First-principles data

Task: estimate the r²SCAN+D3(BJ) result for ThK2Br6 (space group P-31m) (-2% uniaxial strain along [11-20]).
Answer: theoretical smallest direct gap 4.514 eV

Q: What does GGA-PBEsol give for zinc-blende aluminium nitride (+0.75% uniaxial strain along [111]) (remark: without LO-TO splitting)?
A: The top optical phonon is 649 cm⁻¹.
In experiments on AlN (F-43m), the highest zone-centre phonon is 646 cm⁻¹ (film, infrared spectroscopic ellipsometry).

Q: What does PET-OMat-S (machine-learned potential) give for Heusler MnCo2Sb (space group Fm-3m) (remark: without LO-TO splitting)?
A: The top optical phonon is 225 cm⁻¹.

Q: What does r²SCAN+D4 give for KNa2MgH5 (space group Immm)?
A: The lowest optical phonon at the zone centre (negative if imaginary) is 111.8 cm⁻¹, the mean electronic relative permittivity is 2.961 and the long-wavelength refractive index (mean over directions) is 1.721.

Q: What does HSE give for CrVB (space group Ima2)?
A: The theoretical band gap is 0.00 eV.

Q: What does LDA give for Ra2YBiO6 (space group C2/m) (remark: doubtful)?
A: The hole mass (harmonic mean over directions) is 3.061 m_e.

Task: estimate the AM05 result for YLa3O (space group Pm-3m) (at 1.5 GPa).
Answer: lowest optical phonon at the zone centre (negative if imaginary) 92.00 cm⁻¹

Q: What does HSE give for HgP2 (space group Pna21) (+1.5% uniaxial strain along [001])?
A: The theoretical band gap is 1.93 eV.

Q: What does r²SCAN give for MoY6O12 (space group R-3)?
A: The static permittivity is 27.6.

Q: What does r²SCAN+rVV10 give for Ni3Sc2Y (space group P4/mmm)?
A: The volume is 16.5 Å³ per atom.

Q: What does LDA give for AlIn2SbAs2 (space group P3m1) (remark: doubtful: it includes the strain energy of another functional's geometry)?
A: The energy of formation is -0.19 eV per atom.

Q: What does r²SCAN give for ordered Mg0.4Hg0.6Te (space group I-4m2)?
A: The density is 6.150 g/cm³, the mean distance to the nearest neighbour is 2.816 Å, the lattice constant a is 4.637 Å, the lattice constant c is 32.37 Å and the mean distance from the Mg site to its 4 nearest neighbours is 2.798 Å.

Task: estimate the r²SCAN+SOC result for Sn2Ag2CaBa (space group Imm2) (-1.5% biaxial strain in the (100) plane).
Answer: volume 27.0 Å³ per atom

Q: What does vdW-DF2 give for Sn2ZrSe6 (space group C2/m)?
A: The density of states within about 0.2 eV of the Fermi level is 0.268 states/eV per atom.

Task: estimate the LDA result for SrCa2SSe2 (space group Immm).
Answer: lowest optical phonon at the zone centre (negative if imaginary) 108.6 cm⁻¹

Q: What does mBEEF give for Ti6HfAl (space group P-6m2) (+1% biaxial strain in the (0001) plane)?
A: The density of states within about 0.2 eV of the Fermi level is 0.830 states/eV per atom, the energy relative to the unstrained cell is 0.472 meV/atom and the mean in-plane stress, positive in tension is 1.623 GPa.